Calculated properties

| compound | symmetry | system | method | remark | volume [Å3/atom] | observed |
|---|---|---|---|---|---|---|
| Tl₂MnSiTe₄ | I4̄2m | - | HSE06 | - | 32.1 | - |
| CuV4AlTe8 | P-42m | - | PET-OMat-S (machine-learned potential) | - | 31.1 | - |
| magnesium metasilicate post-perovskite | - | -1% (001) biaxial strain | PBEsol | - | 8.0 | unstrained MgSiO3 (Pbca): volume 10.43 Å³/atom (diffraction) |
| AgPbI₃ | Cmcm | - | MACE-MPA-0 (machine-learned potential) | - | 37.6 | - |
| Bi₈Te₃ | R3̄m | - | GFN1-xTB (tight binding) | - | 32.4 | - |
| AuInGeS₄ | I4̄ | - | PBEsol+D3 | - | 22.5 | - |
| TaPdAg | I4mm | - | rMS-RPBEl | - | 16.3 | - |
| GeSi₁₃ | Cm | - | Tersoff (force field) | - | 20.2 | - |
| Na₂Ba₂UO₂S₄ | P1̄ | +1.5% (001) biaxial strain | PBEsol | - | 23.1 | unstrained Na2Ba2UO2S4 (P-1): volume 22.92 Å³/atom (100 K, diffraction) |
| post-perovskite magnesium metagermanate | Cmcm | P = 4 GPa | PET-OMAD-S (machine-learned potential) | - | 9.0 | MgGeO3 (C2/c) at ambient pressure: volume 10.88 Å³/atom (293 K, diffraction) |
| La₂RhNiB₂N₂ | P4̄m2 | - | BLYP | - | 14.2 | - |
| CsCl-type CoSi | Pm-3m | -1.6% uniaxial strain along [001] | PBEsol | - | 10.4 | - |
| SrRh2Ga2 | Fddd | - | PBEsol | - | 19.9 | - |
| ZrTi2GeO8 | Cm | at 2.5 GPa | PET-OMat-S (machine-learned potential) | - | 12.1 | - |
| Ga₂InAs₂Sb | P3m1 | - | PBEsol | - | 26.5 | - |
| MgHfNi₄ | F4̄3m | -3.6% (001) biaxial strain | optB86b-vdW | - | 12.6 | - |
| Cd2Be6S5Te3 | P3m1 | - | PBEsol | - | 19.5 | - |
| C10H10Fe | P21/c | at 1 GPa | r²SCAN+D3(BJ) | - | 8.2 | - |
| PdAl | Cmcm | - | PBEsol | doubtful: the cell isn't fully relaxed | 14.7 | - |
| FeZrF₆ | Fm3̄m | - | PBEsol | - | 16.5 | - |
| W5Rh | P4/mmm | - | HSEsol | - | 15.3 | - |
| Sc2C3N6 | R-3c | at 10 GPa | HSE06 | - | 12.0 | - |
| C₂H₈ClNOPb | P1̄ | - | HSE06+D3(BJ) | - | 12.9 | - |
| Zr₂Sn₃S₂Se₈ | P3m1 | - | rev-vdW-DF2 | - | 25.3 | - |
| K2TeI2Br2 | P42/mnm | - | HSE06 | - | 42.2 | - |
| Ti₂FeCo₂ | Immm | -2% axial strain in the [001] direction | EAM (force field) | - | 14.1 | - |
| BaCdTiSe₄ | P2₁/m | +2% (100) biaxial strain | MACE-MPA-0 (machine-learned potential) | doubtful: it relaxed to a cell whose proportions differ from the given one's by over 8% | 33.4 | - |
| CoIr₄Zn | P4/mmm | - | PBEsol | - | 13.4 | - |
| Pb₃O₄ (lead tetroxide) | Pbam | P = 3 GPa | r2SCAN | - | 16.1 | Pb3O4 (P42/mbc) at ambient pressure: volume 18.20 Å³/atom (293 K, diffraction) |
| Yb₂O₂Te | P3̄m1 | P = 3 GPa | PET-OMat-S (machine-learned potential) | - | 17.7 | - |
| Ta2Mo4C3 | C2/m | C2/m order with 50% unlike pairs | PET-OMat-S (machine-learned potential) | - | 13.0 | - |
| MoRu₄Co₃ | Cmm2 | P = 1.5 GPa | PET-OMat-S (machine-learned potential) | - | 12.7 | - |